Computed values

PBEsol gives MgCdZnO3 (magnesium cadmium zinc oxide) (No. 164) (+2% (11-20) biaxial strain, out-of-plane dimension fixed) a calculated smallest direct gap of 0.782 eV.
PBEsol gives wurtzite BP (P63mc) a volume of 11.6 Å³ per atom. Experiment gives BP (F-43m) a volume of 11.68 Å³/atom (diffraction).
LDA predicts that LiTi3S6 (lithium titanium sulfide) (No. 164) (remark: doubtful: it includes the strain energy of another functional's geometry) has an energy of formation of -1.65 eV per atom.
LDA gives germanium-II a density of 6.721 g/cm³, a mean distance to the nearest neighbour of 2.633 Å, a lattice constant a of 5.079 Å, a lattice constant c of 2.782 Å and a mean distance from the Ge site to its 6 nearest neighbours of 2.683 Å. Measurements on Ge (Fd-3m) find a density of 5.323 g/cm³ (at STP).
LDA predicts that Sn2Ge2SSe3 (No. 6) (remark: doubtful: it includes the strain energy of another functional's geometry) has an energy of formation of -0.34 eV per atom.
PBE predicts that KCuH3 (potassium copper hydride) (No. 221) (remark: without LO-TO splitting) has a top optical phonon of 979 cm⁻¹.
PBE gives SiGe (I-4m2) a density of states within about 0.2 eV of the Fermi level of 0.372 states/eV per atom and a mean Fermi velocity of 12.94 10⁵ m/s.
optB88-vdW gives the Ti-Mo compound TiMo (No. 65) (-2.4% axial strain in the [010] direction) a lowest optical phonon at the zone centre (negative if imaginary) of 169.4 cm⁻¹.
PBE+SOC predicts that rock-salt cerium monoxide (-1.5% isotropic strain within the (111) plane) has a mean Fermi velocity of 1.623 10⁵ m/s.
PET-OMAD-S (machine-learned potential) predicts that ordered W0.75Mo0.25Si2 (No. 10) has a bulk modulus of 212 GPa.
PBE gives MnVO4 (manganese vanadium oxide) (No. 14) (+2.4% isotropic strain within the (010) plane) a volume of 10.1 Å³ per atom.
PET-OMat-S (machine-learned potential) gives the Mn-Pt-Ni compound Mn2PtNi5 (No. 47) (+1% axial strain in the [100] direction) a volume of 12.0 Å³ per atom.